DFT results

HSE06+D3 predicts that ZrSe3 (zirconium triselenide) (space group P21/m) has a net moment of 0.00 μB per atom.

r2SCAN predicts that zircon-type scandium(III) phosphate has an energy of formation of -3.17 eV per atom.

r2SCAN gives ScNiB2 (space group Pnma) a volume of 10.3 Å³ per atom.

r2SCAN+D4 predicts that the (112) surface of AgAuCl4 (space group C2/c) has a surface energy of 0.22 J/m².

r2SCAN gives Au2Ta (space group Immm) an energy of formation of -0.06 eV per atom.

HSE06 gives Ag3CsDy2Te5 (space group Cmcm) (remark: 4f levels left out) a calculated least direct gap of 1.76 eV and a calculated band gap with spin-orbit coupling of 1.44 eV.

r2SCAN+U+rVV10 gives MnSn2I6 (space group C2/m) (remark: the magnetic order is undecided) a largest atomic moment of 4.63 μB, a magnetisation of 0.00 T and a lead of parallel spins over the best other order of 0.0 meV per magnetic atom.

r2SCAN predicts that interstitial P in CuPt3 (space group Cmmm) has a binding energy of one added P atom of -0.99 eV, a volume that one added P atom takes up of 20.2 Å³ and a change of the cell's net moment with one P atom added of 0.00 μB.

r2SCAN+rVV10 gives SiS (silicon(II) sulfide) (space group Pnma) (NM calculation) an energy of formation of -0.12 eV per atom.

r2SCAN+U predicts that CrO6ScTe (space group P321) has an energy of formation of -2.34 eV per atom.

HSE06 predicts that CoNaO6SmW (space group P21) (remark: 4f levels left out) has a calculated band gap of 3.41 eV.

HSE06 gives Pb8RhSn7Te16 (space group P1) a calculated band gap of 0.00 eV.

r2SCAN predicts that A15 GaMo3 has a shear modulus of 127 GPa and a Young's modulus of 326 GPa.

r2SCAN+U+rVV10 gives I3LiMn (space group R-3) a volume of 31.0 Å³ per atom.

r2SCAN+rVV10 predicts that β-iron monoselenide (space group P4/nmm) has a largest atomic moment of 3.05 μB, a magnetisation of 0.00 T and a lead of parallel spins over the best other order of -339 meV per magnetic atom.

r2SCAN+rVV10 gives GaHS2 (space group Pca21) a volume of 18.7 Å³ per atom.

r2SCAN gives MnIrAl2 (space group P4/mmm) a net moment of 0.67 μB per atom.

r2SCAN predicts that Cs2HfO3 (space group Cmc21) has a shear modulus of 8 GPa and a Young's modulus of 22 GPa.

HSEsol gives Hf3O8Sn (space group P2) an energy of formation of -3.21 eV per atom.

r2SCAN predicts that BiCaPd6 (space group P4/mmm) has an energy of formation of -0.40 eV per atom.

r2SCAN+rVV10 gives Ca2Cu2Zn15 (space group R-3m) a density of 6.80 g/cm³, an energy above competing phases of 34 meV/atom, a cohesive energy of 2.19 eV/atom and a states at Fermi level of 0.29 per eV per atom.

r2SCAN predicts that Hf3MnN (space group Cmcm) has an energy of the cheapest swap of two unlike atoms of 2.23 eV.

r2SCAN predicts that the (1 1 0) surface plane of brownmillerite C2A (remark: about 2.1 eV more on a face of like energy) has a semilocal electron affinity of -0.20 eV and a semilocal ionisation energy of 4.14 eV.

r2SCAN gives the (10-12) surface plane of CaIn2 (space group P63/mmc) (slab: large) an adsorption energy of N by r2SCAN of -0.22 eV.

r2SCAN+rVV10 gives GeI4 (tetraiodogermane) (space group P21/c) a volume of 42.4 Å³ per atom. When GeI4 (Pa-3) is measured, the volume is 42.02 Å³/atom (diffraction).

r2SCAN predicts that the (01-12) surface plane of C3Ti2V (space group P-3m1) has a work function of 4.17 eV.

r2SCAN+rVV10 predicts that Hg2SeS (space group P3121) has an energy of formation of -0.24 eV per atom.

r2SCAN+rVV10 gives BF7Sn2 (space group P21/c) a density of 4.30 g/cm³, an energy above competing phases of 8 meV/atom and a cohesive energy of 4.67 eV/atom.

r2SCAN predicts that the (2 1 1) surface plane of CoFeZr (space group Imma) has an adsorption energy of O by r2SCAN of -3.101 eV.

r2SCAN predicts that AuNiO4Rb2 (space group Amm2) has a net moment of 0.00 μB per atom.

r2SCAN+U gives AlFeNa2O12Si4 (space group C2) a volume of 10.4 Å³ per atom.

r2SCAN gives the (102) surface of KGaTe2 (space group I-42d) a surface energy of 0.27 J/m².